Simulation summary

ScRuSn5 (P4/mmm) by DFT-PBEsol → cell volume per atom 22.4 Å^3/atom
Au3Ag4 (I4/mmm) by DFT-HSE06 → cell volume per atom 17.8 Å^3/atom
Ti5MoFe6 (Immm), [100] axis strained uniaxially by +2.4% by SevenNet-0 (machine-learned potential) (remark: doubtful: it relaxed to a cell whose proportions differ from the given one's by over 8%) → cell volume per atom 13.3 Å^3/atom
AlNi6Ga (P4/mmm) by DFT-PBEsol → cell volume per atom 11.0 Å^3/atom
K4Sn4As2BiSb (I4mm) by DFT-HSE06 → cell volume per atom 35.9 Å^3/atom
Pb3Si3N8 (P-6), +1.6% biaxial strain in the (0001) plane by MS1 → cell volume per atom 14.3 Å^3/atom
C4H7I2NO2 (Cc) by DFT-PBEsol → cell volume per atom 15.2 Å^3/atom
VCo3 (P63/mmc) by MACE-MPA-0 (machine-learned potential) → cell volume per atom 11.0 Å^3/atom; vs expt.: VCo3 (P6/mmm): volume = 11.21 Å³/atom (diffraction)
VPt8 (I4/mmm) by DFT-r2SCAN → cell volume per atom 15.0 Å^3/atom
InTlF6 (R-3) by mBEEF → cell volume per atom 15.7 Å^3/atom
CoSn4 (P4/nbm), +0.5% isotropic strain within the (001) plane by DFT-HSE06 → cell volume per atom 21.9 Å^3/atom
MnFe2Pt9 (P4/mmm) by HSE03 (remark: not the ground state) → cell volume per atom 14.9 Å^3/atom
NbRh (P2/m) by DFT-PBEsol → cell volume per atom 15.3 Å^3/atom; vs expt.: NbRh (P4/mmm): volume = 15.38 Å³/atom (diffraction)
Pt4Cu3Al (I4/mmm) by vdW-DF2 → cell volume per atom 15.3 Å^3/atom
Nb6AgAu3 (Amm2) by HSEsol+SOC → cell volume per atom 17.1 Å^3/atom
Sr3Zn2Sn2 (Immm) by DFT-PBEsol → cell volume per atom 30.0 Å^3/atom